Computed values

We ran r2SCAN on Ba2Mg2Al5Ga (space group #21) and found that its cell volume per atom is 25.0 Å³ per atom.
When In2Al2PSb3 (space group #160) is calculated with PET-OMAD-S (machine-learned potential), the cell volume per atom is 29.3 Å³ per atom.
We ran LDA on Rb2AgTlI4 (space group #10) and found that its cell volume per atom is 37.8 Å³ per atom.
When MnCu4In (space group F-43m) (+3% uniaxial strain along [110]) is calculated with HSE06, the cell volume per atom is 14.6 Å³ per atom.
When pyrite-type silica is calculated with PET-OMAD-S (machine-learned potential), the cell volume per atom is 7.4 Å³ per atom. In the lab, SiO2 (P3221) shows a volume of 12.55 Å³/atom (diffraction).
We ran vdW-DF3-opt1 on Sc3Pt2Al (space group #71) (biaxially strained by -3% in the (001) plane) and found that its cell volume per atom is 17.9 Å³ per atom.
We ran PBEsol on Zr3Ir2CuAl3 (space group #189) and found that its cell volume per atom is 16.8 Å³ per atom.
We ran AM05 on KAgTiF6 (space group #149) and found that its cell volume per atom is 17.9 Å³ per atom.
We ran N12 on CaZnPH (space group #166) and found that its cell volume per atom is 16.0 Å³ per atom.
We ran GFN1-xTB (tight binding) on GaAl3SbAs3 (space group #160) (-1.2% [1-100] uniaxial strain) and found that its cell volume per atom is 23.1 Å³ per atom.
We ran r2SCAN on Ag2CdSnSe4 (space group #6) and found that its cell volume per atom is 28.3 Å³ per atom.
When VTaGe4 (space group #2) is calculated with PBEsol, the cell volume per atom is 15.1 Å³ per atom.